DFT results

trigonal Cs3SrNi2F9 (P-3m1); r2SCAN+U; cell volume per atom 16.5 Å^3/atom
monoclinic Zr8Te2S (C2/m); r2SCAN; cell volume per atom 22.2 Å^3/atom
cubic ScCoNiIn (F-43m); r2SCAN; cell volume per atom 15.3 Å^3/atom
CuFeCl5 (P-1); r2SCAN+U+rVV10; cell volume per atom 24.1 Å^3/atom
CsKInCl3 (C2/m); r2SCAN+rVV10; cell volume per atom 34.4 Å^3/atom
cubic YCu4Ag (F-43m); r2SCAN; cell volume per atom 14.8 Å^3/atom
orthorhombic PCl3 (Pnma); r2SCAN+rVV10; cell volume per atom 27.6 Å^3/atom
monoclinic Rb2SnSbH (P21/m); r2SCAN+rVV10; cell volume per atom 34.3 Å^3/atom
monoclinic SrLa8Ir5 (C2/m); r2SCAN; cell volume per atom 33.8 Å^3/atom
monoclinic TlPb2LaBr8 (P2/m); r2SCAN+rVV10; cell volume per atom 37.4 Å^3/atom
monoclinic MnFeP2 (P21/m); r2SCAN; cell volume per atom 11.8 Å^3/atom
TlAtBr4 (C2/c); r2SCAN+rVV10; cell volume per atom 41.0 Å^3/atom
monoclinic BaAgGa (C2/m); r2SCAN; cell volume per atom 27.8 Å^3/atom
tetragonal YCo2Ga2B (P4/mmm); r2SCAN; cell volume per atom 14.0 Å^3/atom
Ga2TeS2 (Cc); r2SCAN+rVV10; cell volume per atom 24.8 Å^3/atom
tetragonal Sc2HfIr5B2 (P4/mbm); r2SCAN; cell volume per atom 14.2 Å^3/atom
monoclinic RbUSe2F (P21/m); r2SCAN+rVV10; cell volume per atom 29.3 Å^3/atom
hexagonal Y3Mg3Ir2Cu (P-62m); r2SCAN; cell volume per atom 20.6 Å^3/atom
monoclinic TlRhCl6 (C2); r2SCAN+rVV10; cell volume per atom 25.0 Å^3/atom
rhombohedral Mg2AgZn3 (R-3m); r2SCAN; cell volume per atom 16.7 Å^3/atom
monoclinic Na5PaS5 (C2/m); r2SCAN; cell volume per atom 24.6 Å^3/atom
hexagonal MoRu2 (P63/mmc); r2SCAN; cell volume per atom 14.8 Å^3/atom
Ba3Mg4Au4 (Immm); r2SCAN; cell volume per atom 27.2 Å^3/atom
rhombohedral ScNiGe2 (R-3m); r2SCAN; cell volume per atom 16.1 Å^3/atom
monoclinic Pb2TeO5 (C2/c); r2SCAN; cell volume per atom 14.8 Å^3/atom; vs expt.: volume 14.66 Å³/atom (diffraction)
orthorhombic RbCaBr3 (Pnma); r2SCAN+rVV10; cell volume per atom 34.1 Å^3/atom
cubic FeCoRuGa (F-43m); r2SCAN; cell volume per atom 12.5 Å^3/atom
trigonal Er2GeI2 (P-3m1); r2SCAN+rVV10; cell volume per atom 31.6 Å^3/atom
tetragonal TiCu2Zn (P4/mmm); r2SCAN; cell volume per atom 13.3 Å^3/atom
rhombohedral Sr3Pd7Pt2 (R-3m); r2SCAN; cell volume per atom 19.4 Å^3/atom
orthorhombic La2Cu5Au5 (Pmmm); r2SCAN; cell volume per atom 18.4 Å^3/atom
orthorhombic Ba2CuGa3 (Pmm2); r2SCAN; cell volume per atom 27.8 Å^3/atom